Simulation summary

With r²SCAN, we obtain for tetragonal CdZnSe2 [I-42d, no. 122] a volume of 25.5 Å³/atom.
Calculations on CdZnC2S6 [R-3] with PBE yield a volume of 19.2 Å³/atom.
Calculations on monoclinic Zn3CdS2SeTe [Cm, no. 8] (+1% biaxial strain in the (001) plane) with PET-OMAD-S (machine-learned potential) yield a volume of 23.7 Å³/atom.
Calculations on IrNiSi4 [R-3m] with PBEsol yield a volume of 14.2 Å³/atom.
With PBEsol, we obtain for Sr2ZrRuO6 [I4/m] (at 3 GPa) a volume of 12.6 Å³/atom.
With PBEsol, we obtain for rhombohedral Mn2ZrTiO6 [R3, no. 146] (remark: not the ground state) a volume of 11.3 Å³/atom.
With PBEsol, we obtain for monoclinic K2Y2S3O [Pm, no. 6] a volume of 23.3 Å³/atom.
Calculations on MnCo4Ni3 [P-4m2] (+1.5% biaxial strain in the (100) plane) with PBEsol yield a volume of 10.7 Å³/atom.
With MACE-MPA-0 (machine-learned potential), we obtain for hexagonal FePtNi2 [P-6m2, no. 187] a volume of 12.7 Å³/atom.
Calculations on Zn2Cr3FeO8 [C2/m] with PBE+U yield a volume of 10.9 Å³/atom.
In experiments on unstrained TiN (Fm-3m), the volume is 9.51 Å³/atom (diffraction). Calculations on rock-salt TiN [Fm-3m] (+2% uniaxial strain along [001]) with PET-OMat-S (machine-learned potential) yield a volume of 9.7 Å³/atom.
Calculations on rhombohedral In2Ga3PAs4 [R3m, no. 160] with PBE+D3 yield a volume of 25.1 Å³/atom.